[PBE+D3(BJ)] PbSn9 (space group C2, monoclinic), at 2 GPa: volume = 27.4 Å³/atom
[GGA-PBE] Pb2ZnTe3 (space group I4/mmm, tetragonal), at 1 GPa: volume = 31.3 Å³/atom
[PET-OMat-S (machine-learned potential)] W3Mo3Co7 (space group R3m, rhombohedral): volume = 12.7 Å³/atom
[GGA-PBE] NiAs-type FeSe: volume = 16.0 Å³/atom; vs measured: volume = 17.02 Å³/atom (diffraction)
[PET-MAD-S 1.6 (machine-learned potential)] HfZrAs2P2 (space group Pm, monoclinic), -1.2% uniaxial strain along [100]: volume = 17.7 Å³/atom
[GGA-PBE] Be15V6Ni8 (space group Fm-3m): volume = 9.6 Å³/atom
[r2SCAN+D3(BJ)] MgSn5O6 (space group P4mm, tetragonal), +0.8% biaxial strain in the (001) plane: volume = 17.5 Å³/atom
[LDA] HfZr3C2N2 (space group Cm, monoclinic), -3% biaxial strain in the (001) plane: volume = 11.4 Å³/atom
[PET-OMat-S (machine-learned potential)] K3ErI6 (space group Fm-3m, cubic): volume = 51.1 Å³/atom
[MACE-MPA-0 (machine-learned potential)] Hf2RuTiO8 (space group C222, orthorhombic): volume = 13.2 Å³/atom
[rev-vdW-DF2] BiSbTe3 (space group R3m, rhombohedral): volume = 33.7 Å³/atom
[r²SCAN] WCu5 (space group P6322), at 9 GPa: volume = 11.8 Å³/atom